DFT results

1. Zr3B2 [P4/mbm]: HSE06 formation enthalpy -0.5 eV per atom
2. InGaTe2 [I222], at 1 GPa: r²SCAN cell length a 6.938 angstrom, b-axis length 8.253 angstrom, lattice parameter c 8.342 angstrom, calculated density 6.115 g/cc, average distance from each atom to its closest neighbor 2.870 angstrom, distance from gallium to the closest atom in its first coordination shell 2.653 angstrom
3. Co4Ag [R-3m]: r²SCAN calculated VBM–CBM gap 0.0 eV
4. Y2Cr2C3 [C2/m]: revTPSS calculated VBM–CBM gap 0.0 eV
5. Pb2MnWO6 [P21/c]: CHGNet 0.3.0 (machine-learned potential) (remark: not the ground state) bulk modulus B0 105 GPa
6. POCl3 [Pmn21], at 3 GPa: B3LYP calculated VBM–CBM gap 6.7 eV
7. Co4CuAl5 [P4/mmm]: PET-OMat-S (machine-learned potential) Hill shear modulus 90.61 GPa, VRH Young's modulus 228.4 GPa, single-crystal elastic constant C11 248.1 GPa, single-crystal elastic constant C12 112.1 GPa, single-crystal elastic constant C13 125.2 GPa, single-crystal elastic constant C33 208.9 GPa
8. 3R-MoSe2, +2% uniaxial strain along [0001]: vdW-DF-cx me* 0.62 m₀; vs expt.: MoSe2 (1H monolayer, P63/mmc): electron mass 0.8 m_e (monolayer, temperature dependence of Shubnikov-de Haas oscillation amplitude)
9. BaNiCu2 [R-3m]: HSE06 calculated VBM–CBM gap 0.0 eV
10. Hg2STe [Pmc21]: r²SCAN formation enthalpy -0.2 eV per atom
11. Li2PbCrO4 [I-42m]: r²SCAN (remark: doubtful: the cell is unstable against strain in DFT) bulk modulus B0 90 GPa
12. NbZn4 [R-3m]: PET-OMat-S (machine-learned potential) average volume per atom 16 A^3/atom
13. LiF2H [R-3m], +1.5% biaxial strain in the (11-20) plane: PBEsol average volume per atom 9 A^3/atom
14. Pt2Au3 [R-3m]: rMS-RPBEl calculated VBM–CBM gap 0.0 eV
15. Hf8Pd4As3P [Cm]: PET-OMat-S (machine-learned potential) (remark: without LO-TO splitting) highest phonon wavenumber at q = 0 (without LO–TO splitting) 313 cm⁻¹
16. Ag8Al [I4/mmm]: EAM (force field) (remark: without LO-TO splitting) highest phonon wavenumber at q = 0 (without LO–TO splitting) 215 cm⁻¹
17. YB6 [Pm-3m]: sX-LDA calculated VBM–CBM gap 0.0 eV
18. VSSe [P63mc]: LDA+SOC (remark: not the ground state; doubtful) density of states within about 0.2 eV of the Fermi energy 0.843 states/eV per atom
19. MnFeCo3Ni3 [P4mm], +2.4% biaxial strain in the (001) plane: SCAN density of states within about 0.2 eV of the Fermi energy 0.636 states/eV per atom, spin polarisation near the Fermi level -54.81 %, max. atomic spin moment ms 3.425 μB
20. Pt5CuP [P4/mmm]: vdW-DF-C09 formation enthalpy -0.2 eV per atom
21. RbKHgTe [F-43m]: PBEsol bulk modulus B0 17 GPa
22. In2Pb7 [P-31m]: SevenNet-0 (machine-learned potential) formation enthalpy 0.0 eV per atom
23. Al2TeS4 [C2/m]: LDA me* 0.38 m₀
24. Sr2MgNbO6 [C2/m], +3% biaxial strain in the (001) plane: PBEsol average volume per atom 13 A^3/atom
25. SrPt4Sn [F-43m], on the lattice of SrAu4Sn: r²SCAN density of states within about 0.2 eV of the Fermi energy 0.589 states/eV per atom
26. wurtzite-stannite Cu2ZnGeSe4, +0.8% biaxial strain in the (100) plane: HSE06 calculated direct gap Eg,dir 0.939 eV; vs expt.: unstrained Cu2ZnGeSe4 (I-4): band gap 1.38 eV (powder, diffuse reflectance)
27. TiNbRh6Tl4 [Cmmm]: vdW-DF3-opt2 density of states within about 0.4 eV of the Fermi energy 0.690 states/eV per atom
28. Ga3Al5PAs7 [Pm], -1.6% uniaxial strain along [001]: HSE06 calculated VBM–CBM gap 1.8 eV
29. CsRb3Pt2Sb4 [Amm2]: r²SCAN formation enthalpy -0.6 eV per atom
30. Mn3Sn [P63/mmc], at 4 GPa: PBEsol cell length a 5.326 angstrom, lattice parameter c 4.220 angstrom, calculated density 9.083 g/cc, average distance from each atom to its closest neighbor 2.483 angstrom, distance from tin to the closest atom in its first coordination shell 2.667 angstrom, largest Sn–ligand distance in the first coordination shell 2.695 angstrom
31. Rh3Ni3Ru2Al8 [P4/mmm], P4/mmm order with 83% unlike pairs: r2SCAN+rVV10 density of states within about 0.4 eV of the Fermi energy 0.353 states/eV per atom, energy measured from that of the P4/mmm ordering with an unlike-pair fraction of 50% 17.34 meV/atom
32. PrPtPdIn [P63mc]: MACE-MPA-0 (machine-learned potential) softest optical mode frequency at q = 0 (negative if unstable) 48.43 cm⁻¹